DFT results

ZnTiIr2 (space group Fm-3m, no. 225), -2.4% biaxial (111) strain at constant perpendicular cell length; PET-OMAD-S (machine-learned potential) (remark: without LO-TO splitting); maximum zone-center phonon frequency (no LO-TO splitting): 281 cm^-1
GaAlAsSb (space group P3m1, no. 156), (0001) in-plane biaxial strain of -1%; PET-OMAD-S (machine-learned potential); mean atomic volume: 25.2 Å^3/atom
SrNbO3 (space group Imma, no. 74); DFT (PBEsol); mean atomic volume: 12.9 Å^3/atom [experiment: SrNbO3 (Pnma): volume = 13.07 Å³/atom (diffraction)]
InGaPSb (space group Pmm2, no. 25), (100) in-plane biaxial strain of +2.4%; PBE+D3+SOC; mean atomic volume: 28.8 Å^3/atom
Hf3Zr2N5 (space group C2/m), +1.5% biaxial strain in the (001) plane; DFT (PBE); mean atomic volume: 12.1 Å^3/atom
Pt4GeV (space group P-6m2, no. 187), (0001) in-plane biaxial strain of +1.2%; LAK (remark: doubtful: the average over energy may be far from the value at the Fermi level itself, and can even change the other way); N(E) within ~0.2 eV of EF: 0.779 states/eV per atom
ZrSnSe4, two-dimensional crystal, ε_biax = -1.2% in plane; r2SCAN meta-GGA; vacuum work function: 6.08 eV
Cu2NF (space group P-4m2, no. 115), under uniaxial strain of +2.4% in the [110] direction; SevenNet-0 (machine-learned potential); elastic strain energy: -0.059 meV per atom; uniaxial tensile stress (negative in compression): -0.088 GPa
ordered Ta0.5Nb0.5W (space group F-43m, no. 216), constrained to the TaW2Mo lattice; DFT (PBE); N(E) within ~0.2 eV of EF: 0.616 states/eV per atom; avg. Fermi velocity vF: 7.536 10⁵ m/s
Ti2Nb3CrN6 (space group P3m1, no. 156), +2% strain along [11-20], no Poisson relaxation; WC; magnetic moment: 0.19 μB per atom
W3MoS4Se4 (space group P3m1, no. 156); DFT-LDA; theoretical bandgap: 0.68 eV
wurtzite zinc(II) sulfide (space group P63mc, no. 186), (11-20) in-plane biaxial strain of -3.6%; PBE+D3; mean atomic volume: 19.2 Å^3/atom [experiment: unstrained ZnS (P63mc): volume = 19.81 Å³/atom (diffraction)]
titanium(IV) oxide (space group Pbcn, no. 60), constrained to the SnO2 lattice; RPBE; theoretical bandgap: 2.20 eV [experiment: TiO2 (Pbcn): optical gap = 3.18 eV (nanostructure, roughly, taken as an indirect gap, at an unstated temperature, by EELS and diffuse reflectance, on a nanocrystalline powder)]
SnTiI8 (space group P2); PBE+D3(BJ); D_calc: 5.143 g/cm3; mean NN distance: 2.739 Å; unit cell dimension a: 6.905 Å; unit-cell edge length b: 8.246 Å; c-axis lattice parameter: 7.013 Å; conventional unit cell angle β: 107.2 degrees
ScYTi2O6 (space group R32), at 4.5 GPa; WC; N(E) within ~0.2 eV of EF: 0.424 states/eV per atom; DOS spin polarization near EF: 62.62 %; max. atomic spin moment ms: 0.578 μB
In8P3NAs4 (space group R3m, no. 160); DFT (PBEsol) (remark: doubtful); Voigt–Reuss–Hill shear modulus: 28.36 GPa; Young's modulus E in the Hill approximation: 74.11 GPa; C11: 108.1 GPa; C12: 44.01 GPa; C13: 37.98 GPa; C33: 118.3 GPa
Rb2Co3S4 (space group Fmmm, no. 69); WC; mean atomic volume: 21.2 Å^3/atom
Sb2SeTe2, two-dimensional crystal; MS2; conduction-band effective mass: 0.11 m₀
ordered Zr0.5Ti0.5Ge (space group Pmma, no. 51), [010], [001] shear strain component = +1.5%; optB86b-vdW; N(E) within ~0.2 eV of EF: 0.477 states/eV per atom
Ga2Al3P3As2 (space group R3m, no. 160); PBEsol+D3; directional harmonic mean hole mass ⟨1/mh*⟩⁻¹: 0.232 m₀
TiSi (space group Cmmm), started as Amm2; TPSS (remark: doubtful: it includes the strain energy of another functional's geometry); total-energy difference E − E_Cmmm: -0.51 meV per atom
In2NSb (space group P3m1); r2SCAN meta-GGA; theoretical bandgap: 0.00 eV
SnGeSb4Te8, two-dimensional crystal, ε_biax = +1% in plane; HSE06 hybrid DFT; theoretical bandgap: 0.69 eV
ordered W0.875Mo0.125 (space group P-4m2, no. 115), under uniaxial strain of -1.5% in the [110] direction; r2SCAN meta-GGA; mean transverse normal strain: 0.510 %